Calculated properties

cubic boron monoarsenide (space group F-43m) by GFN1-xTB (tight binding) (remark: without LO-TO splitting) => ω_max(Γ) 703 cm^-1; vs measured: highest zone-centre phonon 698 cm⁻¹ (zinc blende, single crystal, 294 K, Raman spectroscopy)
As1 Bi3 Ga4 (space group Amm2) by SevenNet-l3i5 (machine-learned potential) (remark: without LO-TO splitting) => ω_max(Γ) 195 cm^-1
GeS2 (germanium(IV) sulfide), two-dimensional crystal, both in-plane lattice constants changed by +1.6% by PBEsol (remark: without LO-TO splitting) => ω_max(Γ) 454 cm^-1
Cd4 Mg1 Te6 Zn1 (space group Cm) by PET-MAD-S 1.6+D3(BJ) (machine-learned potential) (remark: without LO-TO splitting) => ω_max(Γ) 266 cm^-1